DFT results

AuZn2 (Fm-3m) by DFT-PBEsol => crystallographic density Dx 10.13 g/cm³, avg. NN distance rNN 2.594 Å, unit-cell parameter a 5.990 Å, average of the 4 shortest interatomic distances from the Zn site 2.594 Å
AlGa2Zr (Fm-3m) by DFT-PBEsol => crystallographic density Dx 6.081 g/cm³, avg. NN distance rNN 2.838 Å, unit-cell parameter a 6.553 Å, average of the 8 shortest interatomic distances from the Ga site 2.838 Å
ZrTaC2 (P-4m2) by DFT-PBEsol => crystallographic density Dx 8.291 g/cm³, avg. NN distance rNN 2.102 Å, unit-cell parameter a 3.462 Å, lattice parameter c 4.950 Å, average of the 4 shortest interatomic distances from the Zr site 2.184 Å
Ti2CAl MAX phase (P63/mmc) by DFT-PBEsol => crystallographic density Dx 4.107 g/cm³, avg. NN distance rNN 2.285 Å, unit-cell parameter a 3.038 Å, lattice parameter c 13.64 Å, average of the 12 shortest interatomic distances from the Al site 2.954 Å [experiment: density 4.1 g/cm³ (211 MAX phase), a = 3.06, c = 13.647 Å (powder XRD)]